DFT results

Task: estimate the DSH result for WZ InP (biaxially strained by -2.4% in the (11-20) plane).
Answer: calculated band gap 1.57 eV
Experimentally, InP (P63mc) has a band gap of 1.42 eV (nanostructure, 300 K, photoluminescence).

Q: What does SG4 give for β-PtO2 (Pnnm)?
A: The lowest optical phonon at the zone centre (negative if imaginary) is 178.4 cm⁻¹.

Task: estimate the r2SCAN result for Zr4C5 (I4/m) (keeping the Ti4C5 lattice) (remark: without LO-TO splitting).
Answer: top optical phonon 742 cm⁻¹

Q: What does r2SCAN give for Mg3Hf3NiPd5 (Cmm2) (under 16 GPa pressure) (remark: without LO-TO splitting)?
A: The top optical phonon is 332 cm⁻¹.

Q: What does HSE06 give for Rb2AuH5 (I4mm) (biaxially strained by +2.4% in the (001) plane)?
A: The lowest optical phonon at the zone centre (negative if imaginary) is 57.94 cm⁻¹.

Q: What does r2SCAN give for LaNb2Ru3 (P4/mmm) (+2.4% biaxial strain in the (100) plane, other dimensions held)?
A: The lowest optical phonon at the zone centre (negative if imaginary) is 54.26 cm⁻¹.

Task: estimate the vdW-DF2 result for BaSrNBr (R3m).
Answer: energy of formation -1.53 eV per atom

Q: What does PBEsol give for TiCo5 (Cmmm)?
A: The density of states within about 0.2 eV of the Fermi level is 0.967 states/eV per atom, the spin polarisation near the Fermi level is -45.31 %, the shear modulus (Hill average) is 105.1 GPa, the Young's modulus (Hill average) is 272.4 GPa, the largest spin moment on one atom is 1.352 μB and the Poisson's ratio (Hill average) is 0.295.

Task: estimate the PBEsol result for BaZnAgGe2 (I-4m2).
Answer: resistivity times mean free path, ρλ (in the basal plane) 18.22 10⁻¹⁶ Ω m², resistivity times mean free path, ρλ (along c) 18.61 10⁻¹⁶ Ω m², Poisson's ratio (Hill average) 0.258, longitudinal speed of sound in a polycrystal 4.021 km/s, transverse speed of sound in a polycrystal 2.297 km/s and elastic Debye temperature 273.1 K

Task: estimate the PBEsol result for AuSn (P21/m).
Answer: volume 21.5 Å³ per atom
In experiments on AuSn (P63/mmc), the volume is 22.35 Å³/atom (diffraction).

Task: estimate the PBEsol result for RbGaGeCl6 (P312).
Answer: density 2.723 g/cm³, mean distance to the nearest neighbour 2.504 Å, lattice constant a 6.582 Å, lattice constant c 7.160 Å and mean distance from Cl to its 2 nearest neighbours 2.512 Å

Q: What does r2SCAN give for ordered Sr0.25Ca0.75S (Cmmm)?
A: The energy of formation is -2.47 eV per atom.

Task: estimate the r2SCAN result for BaCu2Al (P63/mmc).
Answer: resistivity from phonons at 300 K (in the basal plane) 14.95 μΩ cm, resistivity from phonons at 300 K (along c) 126.8 μΩ cm, electron-phonon coupling constant λ 0.454 and electrons' mean free path at 300 K 6.932 nm

Task: estimate the rev-vdW-DF2 result for Zr2AuCu (Cmmm).
Answer: density of states within about 0.2 eV of the Fermi level 0.995 states/eV per atom and mean Fermi velocity 4.863 10⁵ m/s

Task: estimate the PET-OMat-S+D3(BJ) (machine-learned potential) result for ordered In0.2Al0.8P0.2As0.8 (R3m) (biaxially strained by +1% in the (0001) plane).
Answer: volume 23.6 Å³ per atom

Q: What does TASK give for SrMg2As2 (P-3m1) (uniaxial [0001] strain of +1.5%)?
A: The calculated smallest direct gap is 3.363 eV.